{"compound": "PbAs₂Se₂Te₂", "space_group": "R3̄m", "method": "GW (G0W0@PBE)", "remark": "doubtful: the step to a band edge, which was taken from another method's bands, may not hold here", "calculated smallest direct gap [eV]": 0.291}
{"compound": "B₂NP", "space_group": "P3m1", "method": "RPBE", "electron effective mass [m_e]": 0.42}
{"compound": "ordered Li₀.₅Na₀.₅Cl₀.₅Br₀.₅", "space_group": "R3m", "system": "+3% (0001) biaxial strain, out-of-plane dimension fixed", "method": "GGA-PBE", "lowest optical phonon at the zone centre (negative if imaginary) [cm⁻¹]": 48.72, "mean electronic relative permittivity": 2.827}
{"compound": "Na₂NCl", "space_group": "P6̄m2", "method": "r2SCAN meta-GGA", "formation energy [eV/atom]": -1.01}
{"compound": "Ga2AlP2As", "space_group": "P3m1", "method": "GFN1-xTB (tight binding)", "shear modulus (Hill average) [GPa]": 34.79, "Young's modulus (Hill average) [GPa]": 88.67, "elastic constant C11 [GPa]": 119.7, "elastic constant C12 [GPa]": 44.48, "elastic constant C13 [GPa]": 34.82, "elastic constant C33 [GPa]": 122.4}
{"compound": "Ni₃Pt₃FeMn", "space_group": "P4̄m2", "method": "r2SCAN meta-GGA", "density of states within about 0.2 eV of the Fermi level [states/eV per atom]": 0.416, "spin polarisation near the Fermi level [%]": -31.83, "largest spin moment on one atom [μB]": 3.936}
{"compound": "face-centered cubic Ir", "system": "(111)-plane biaxial strain: +0.75%", "method": "GGA-PBE", "volume [Å³/atom]": 14.7, "lab value": "unstrained Ir (Fm-3m): volume = 14.15 Å³/atom (diffraction)"}
{"compound": "EuNi2As2", "space_group": "I4/mmm", "system": "+1.6% biaxial strain in the (001) plane", "method": "GGA-PBE", "calculated band gap [eV]": 0.00}
{"compound": "Al₂GaPAs₂", "space_group": "P3m1", "method": "HSE06@PBE", "calculated smallest direct gap [eV]": 2.036}
{"compound": "Ti₂MoHfO₈", "space_group": "Cmmm", "method": "SevenNet-l3i5 (machine-learned potential)", "volume [Å³/atom]": 11.6}
{"compound": "NbTiO₄", "space_group": "Cmmm", "method": "SevenNet-l3i5 (machine-learned potential)", "volume [Å³/atom]": 11.5}
{"compound": "IrLi₂O₃", "space_group": "C2/m", "method": "GGA-PBEsol", "lattice constant a [Å]": 9.887, "lattice constant b [Å]": 5.970, "lattice constant c [Å]": 5.255, "density [g/cm³]": 5.526, "mean distance to the nearest neighbour [Å]": 1.875, "β of the conventional cell [°]": 100.1}
{"compound": "NiFeBi₂O₆", "space_group": "R3", "system": "+2.25% strain along [0001], no Poisson relaxation", "method": "SevenNet-l3i5 (machine-learned potential)", "energy relative to the unstrained cell [meV/atom]": 1.291, "uniaxial stress, positive in tension [GPa]": 1.520}
{"compound": "10H-ZnS", "space_group": "P6₃mc", "system": "under uniaxial strain of -3% in the [112̄0] direction", "method": "GGA-PBEsol", "lattice constant a [Å]": 3.793, "lattice constant c [Å]": 31.11, "density [g/cm³]": 4.268, "mean distance to the nearest neighbour [Å]": 2.306, "shortest distance from S to its first shell of neighbours [Å]": 2.306, "longest distance from S to its first shell of neighbours [Å]": 2.318, "lab value": "unstrained ZnS (hexagonal, P63mc): density = 3980 kg/m³ (298 K); unstrained ZnS (wurtzite 10H, P63mc): a = 3.824, c = 31.2 Å"}
{"compound": "SnZnAs₂", "space_group": "P4̄m2", "method": "DFT-LDA", "volume [Å³/atom]": 24.2, "lab value": "SnZnAs2 (I-42d): volume = 25.04 Å³/atom (diffraction)"}
{"compound": "InSc₅N₆", "space_group": "C2/m", "method": "PET-MAD-S 1.6+D3(BJ) (machine-learned potential)", "volume [Å³/atom]": 11.4}
{"compound": "TiO₂", "space_group": "Pca2₁", "system": "constrained to the HfO₂ lattice", "method": "DFT-LDA", "lowest optical phonon at the zone centre (negative if imaginary) [cm⁻¹]": -86.78, "mean electronic relative permittivity": 8.294, "long-wavelength refractive index (mean over directions)": 2.880, "lab value": "unstrained TiO2 (anatase, I41/amd): refractive index = 2.6 (at 589 nm, natural mineral); unstrained TiO2 (rutile, P42/mnm): electronic permittivity = 7.33 (low temperature)"}
{"compound": "ordered Mo₀.₅W₀.₅Co₃", "space_group": "P6̄m2", "method": "GGA-PBE", "volume [Å³/atom]": 11.6}
{"compound": "Ba2SnPbO6", "space_group": "I4/m", "method": "GGA-PBEsol", "volume [Å³/atom]": 14.8}
{"compound": "NiSi", "space_group": "Pmmn", "system": "under uniaxial strain of +2.4% in the [010] direction", "method": "GGA-PBE", "volume [Å³/atom]": 11.8, "lab value": "unstrained NiSi (Pnma): volume = 12.10 Å³/atom (diffraction)"}
{"compound": "AlScO₃", "space_group": "C2/m", "system": "+1.6% (001) biaxial strain, out-of-plane dimension fixed", "method": "GGA-PBEsol", "remark": "without LO-TO splitting", "highest zone-center phonon [cm-1]": 753}
{"compound": "AsPN₂Cl₄", "space_group": "Cm", "method": "PBE+D3(BJ)", "electron effective mass [m_e]": 3.11}
{"compound": "ordered In₀.₅Al₀.₅P₀.₅Sb₀.₅", "space_group": "Pmm2", "system": "at a pressure of 2 GPa", "method": "PET-OMat-S (machine-learned potential)", "volume [Å³/atom]": 21.7}
{"compound": "Mg₂PTe₂", "space_group": "P6₃/mmc", "method": "optB88-vdW", "remark": "doubtful: it includes the strain energy of another functional's geometry", "formation energy [eV/atom]": -0.28}
{"compound": "Sn2STe", "system": "sheet, +4% biaxial strain in its plane", "method": "GGA-PBEsol", "calculated band gap [eV]": 0.84}
{"compound": "Zn2SSe", "space_group": "P3m1", "system": "-0.75% biaxial strain in the (0001) plane", "method": "DFT-LDA", "volume [Å³/atom]": 19.9}
{"compound": "Sr2SnTiO6", "space_group": "P4/mmm", "method": "rSCAN", "remark": "doubtful: it includes the strain energy of another functional's geometry", "formation energy [eV/atom]": -2.99}
{"compound": "bcc Cr", "method": "GGA-PBEsol", "bulk modulus [GPa]": 285, "lab value": "bulk modulus = 160 GPa (298 K)"}
{"compound": "Al₂LuLaO₆", "space_group": "P3̄m1", "system": "at a pressure of 5 GPa", "method": "GGA-PBEsol", "lattice constant a [Å]": 3.481, "lattice constant c [Å]": 11.29, "density [g/cm³]": 6.503, "mean distance to the nearest neighbour [Å]": 1.922, "mean distance from the La site to its 6 nearest neighbours [Å]": 2.325}
{"compound": "Al₃Sc₂YN₆", "space_group": "C2/m", "system": "(001)-plane biaxial strain: -1%", "method": "GGA-PBEsol", "electron effective mass [m_e]": 0.34}
{"compound": "ScAuO₂", "space_group": "R3̄m", "method": "r2SCAN meta-GGA", "electron effective mass [m_e]": 0.63}
{"compound": "ordered Zn₀.₅Cd₀.₅Ga₀.₅Al₁.₅O₄", "space_group": "R3m", "method": "r2SCAN meta-GGA", "hole mass (harmonic mean over directions) [m_e]": 1.090}